compound; space group; system; theory; remark; result; observed
Nb2CN; Amm2; -; optB88-vdW; -; DOS within ~0.4 eV of E_F 0.504 states/eV per atom; -
HfSiO; P4/nmm; N atom occupying an O lattice site (NO), 1 in 8; LDA; -; DOS within ~0.4 eV of E_F 0.151 states/eV per atom; -
NaCrS₂; P3̄m1; (112̄0) slab, 5.3 Å film; LDA; -; maximum local spin moment 2.728 μ_B; -
CoNi₂Cu; Pmm2; (110) slab, 8.0 Å film; PBEsol; -; specific surface energy 2.14 J/m^2; -
Mo2Se3S; -; sheet; LDA; doubtful: the cell and its end members may not have kept one structure; mixing energy relative to isostructural MoS₂ and MoSe₂ sheets 1.190 meV per atom; -
WSSe; P3̄m1; Cl atom occupying a S lattice site (ClS), 1 in 8; HSE03; -; "calculated largest gap near E_F 0.692 eV; calculated electronic gap between occupied and empty levels 0.000 eV; total spin moment per cell 1 μ_B; maximum local spin moment 0.209 μ_B"; WSSe (P3m1): optical gap 1.84 eV (film, 1 layer, photoluminescence band centre)
BaCaHfZrO₆; I4̄; -; r²SCAN; -; average volume per atom 13.8 Å³ per atom; -
Y₂Sc₃N₅; C2/m; Zr atom occupying a Sc lattice site (ZrSc) (site 1 of 2), 1 in 9; PBEsol; -; "a 10.87 Å; cell length b 3.280 Å; c lattice constant 8.049 Å; average distance from the dopant site to its 6 nearest neighbors 2.260 Å; change in cell volume per atom -0.021 %"; -
Ti₃Se₄Te₂; P3̄m1; As atom occupying a Te lattice site (AsTe), 1 in 8; PBE+D3(BJ); -; ΔE_sub 0.64 eV; -
CuPt-ordered In₂PAs; R3m; (112̄0) slab, 8.5 Å film; PBE0@PBE; -; calculated band gap 2.31 eV; -
rock-salt ZnO; Fm3̄m; (110) slab, 9.2 Å film; PET-OMat-S (machine-learned potential); -; specific surface energy 1.36 J/m^2; -
In₂TeSe; Cm; two-dimensional crystal, 1 layer; PET-OMat-S+D3(BJ) (machine-learned potential); -; energy of cleavage 0.30 J/m^2; -
gamma-MgH₂; Pbcn; neutral interstitial Li (Liᵢ), 24-atom cell, H-rich; revTPSS; doubtful: it includes the strain energy of another functional's geometry; defect formation enthalpy ΔH_f 1.64 eV; -
PbSnS₂; R3̄m; neutral S self-interstitial (Sᵢ), 28-atom cell, from the pure elements; PBE; -; defect formation enthalpy ΔH_f 1.44 eV; -
CuAu-ordered InGaP₂; -; neutral interstitial F (Fᵢ), 32-atom cell, from the pure elements; PBE; -; defect formation enthalpy ΔH_f -1.05 eV; -
WN₂; P6₃/mmc; (112̄0) slab, 8.8 Å film; rSCAN; -; vacuum work function 3.92 eV; -